Calculated properties

We ran PBE+D3(BJ) on TiZrS2Se2 (P3m1) (-4.5% biaxial strain in the (0001) plane) and found that its lattice constant a is 3.399 Å, its lattice constant c is 11.80 Å, its density is 5.077 g/cm³, its mean distance to the nearest neighbour is 2.498 Å, its shortest distance from Zr to its first shell of neighbours is 2.499 Å and its longest distance from Zr to its first shell of neighbours is 2.650 Å. We ran PBEsol on zirconium titanate (P21/m) (at 5 GPa) and found that its lattice constant a is 6.174 Å, its lattice constant b is 3.631 Å, its density is 5.349 g/cm³, its mean distance to the nearest neighbour is 1.901 Å, its shortest distance from Zr to its first shell of neighbours is 1.969 Å and its change in volume is -7.457 %. Experimentally, ZrTiO4 (orthorhombic, Pbcn) at ambient pressure has a density of 5.06 g/cm³. We ran PBE on Co2RuO4 (Imma) (-2% uniaxial strain along [010]) and found that its lattice constant a is 5.588 Å, its lattice constant b is 5.838 Å, its lattice constant c is 8.688 Å, its density is 6.631 g/cm³, its mean distance to the nearest neighbour is 1.954 Å and its shortest distance from Co to its first shell of neighbours is 1.937 Å. We ran PBE on VCr2C2 (Cmcm) and found that its lattice constant a is 2.843 Å, its lattice constant b is 9.170 Å and its lattice constant c is 7.094 Å. In experiments on VCr2C2 (Cmcm), a = 2.854, b = 9.284, c = 6.999 Å (diffraction, on the paper's own axes).